Within DFT-r2SCAN, strontium hexaboride [#221] is found to have a formation energy from the elements of -0.5 eV/atom. As measured, it has a formation enthalpy of -50.4 kcal/mol, or -0.312 eV/atom (298 K). CeCo₃B₂ [#191] was studied in PBE0, where its formation energy from the elements equals -0.3 eV/atom. ilmenite NiTiO3 [R-3] was studied in DFT (LDA), where its formation energy from the elements equals -2.3 eV/atom. In the lab, it shows a formation enthalpy of -1202 kJ/mol (298 K, Kubaschewski's thermochemical tables). Na2Mg(CO3)2 [R-3] was studied in HSE06+D3, where its formation energy from the elements equals -2.0 eV/atom.